β-MnB, (100) in-plane biaxial strain of -1% by GGA-PBEsol => lowest optical phonon at the zone centre (negative if imaginary) 239.3 cm⁻¹
Mg2Pd3In [R-3m, no. 166] by MS-B86bl => volume 18.1 Å³/atom
ZrNb5N6 [R32] by GGA-PBEsol => density of states within about 0.4 eV of the Fermi level 0.304 states/eV per atom
NiTeSe [Pmn2_1, no. 31] by GGA-PBEsol => phonon-limited resistivity at 300 K 36.1 μΩ cm
MgGeP2 [I-42d, no. 122], +1.6% uniaxial deformation along [001] by r2SCAN+D3(BJ) (remark: without LO-TO splitting) => top optical phonon 396 cm-1
TlFeB2O6 [R-3, no. 148] by r²SCAN (remark: not the ground state; without LO-TO splitting) => top optical phonon 1214 cm-1
Sc2SSe2 [Immm, no. 71], at 3 GPa by GGA-PBEsol => volume 21.1 Å³/atom
W3RhAl4 [Cmmm, no. 65] by PET-OMat-S (machine-learned potential) (remark: without LO-TO splitting) => top optical phonon 371 cm-1
ordered CsPbI1.5ClBr0.5 [Amm2, no. 38] by r²SCAN => hole mass (harmonic mean over directions) 0.233 m_e, highest zone-centre vibration of the computed cell 215.7 cm⁻¹
CaPtN [P4_2/mmc, no. 131] by HSE => elastic constant C33 118.7 GPa, elastic constant C44 31.51 GPa, Poisson's ratio (Hill average) 0.315, longitudinal speed of sound in a polycrystal 4.669 km/s, transverse speed of sound in a polycrystal 2.429 km/s, elastic Debye temperature 315.3 K
fcc Au, -3% uniaxial deformation along [001] by EAM (force field) => volume 16.8 Å³/atom; vs measured: unstrained Au (Fm-3m): volume = 16.96 Å³/atom (diffraction)
Pt3Se8 [R-3] by SevenNet-0 (machine-learned potential) => energy of formation -0.27 eV/atom
CsCaP [P4/nmm] by r²SCAN => volume 34.9 Å³/atom
A15 Mo3Ir, +2% strain along [111], no Poisson relaxation by LDA => density of states within about 0.2 eV of the Fermi level 1.174 states/eV per atom
PtRh4Au4 [I4/mmm] by LDA => spin polarisation near the Fermi level -6.92 %, largest spin moment on one atom 0.422 μB
CuAlBr4 [I-4] by r²SCAN => shear modulus (Hill average) 7.53 GPa, Young's modulus (Hill average) 18.28 GPa, elastic constant C11 16.69 GPa, elastic constant C12 2.76 GPa, elastic constant C13 10.48 GPa
AgPt7Ge2 [Cm] by r2SCAN+rVV10 => energy of formation -0.20 eV/atom
Na2Pb2S3 [C2/m] by GW (G₀W₀@r2SCAN) => calculated band gap 2.15 eV
Ba2IrZnO6 [Fm-3m, no. 225], at 12 GPa by GGA-PBEsol (remark: not the ground state) => net moment 0.25 μB/atom
ZrSn2S3Se3 [P3m1, no. 156] by r2SCAN+D3(BJ) => energy of formation -0.89 eV/atom
ZrPdSn [P6_3/mmc, no. 194] by HSE => calculated band gap 0.00 eV
Pb3BeN2O [P4/mmm, no. 123] by GGA-PBEsol => lowest optical phonon at the zone centre (negative if imaginary) -218.1 cm⁻¹
Zr3NiAgCuAl3 [P-6, no. 174] by HSE (remark: doubtful: it includes the strain energy of another functional's geometry) => energy of formation -0.49 eV/atom
In5GaP4Sb2 [C222, no. 21], +0.5% uniaxial deformation along [010] by HSE => lattice constant a 6.027 Å, lattice constant b 18.22 Å, lattice constant c 6.027 Å, density 5.075 g/cm³, mean distance to the nearest neighbour 2.550 Å, shortest distance from In to its first shell of neighbours 2.575 Å
HgTe [F-43m, no. 216], (001) in-plane biaxial strain of -1.2% by CAM-B3LYP => calculated smallest direct gap 2.129 eV, energy relative to the unstrained cell 2.184 meV/atom, mean in-plane stress, positive in tension -0.699 GPa; vs measured: unstrained HgTe (zincblende, F-43m): band gap = 0.0 eV (298 K, zero-gap, direct)
RbAgSc2S4 [P-6m2, no. 187] by PET-OMAD-S (machine-learned potential) (remark: without LO-TO splitting) => top optical phonon 366 cm-1
Ca2AlN4 [I4/mmm] by SevenNet-0 (machine-learned potential) => energy of formation 0.04 eV/atom
infinite-layer SrCuO2 [P4/mmm, no. 123] by r2SCAN-L => density of states within about 0.2 eV of the Fermi level 0.186 states/eV per atom, mean Fermi velocity 6.531 10⁵ m/s
YNb2Al4 [I4/mmm] by TPSS => energy of formation -0.43 eV/atom
Pb3CdTe4 [Cmmm] by GFN1-xTB (tight binding) => shear modulus (Hill average) 34.80 GPa, Young's modulus (Hill average) 90.89 GPa, Poisson's ratio (Hill average) 0.306, longitudinal speed of sound in a polycrystal 3.788 km/s, transverse speed of sound in a polycrystal 2.003 km/s, elastic Debye temperature 215.1 K
MoAs [P6_3/mmc, no. 194] by HSE => lowest optical phonon at the zone centre (negative if imaginary) 105.1 cm⁻¹
HgMg2S2Se [R3m, no. 160] by LDA => hole mass (harmonic mean over directions) 0.219 m_e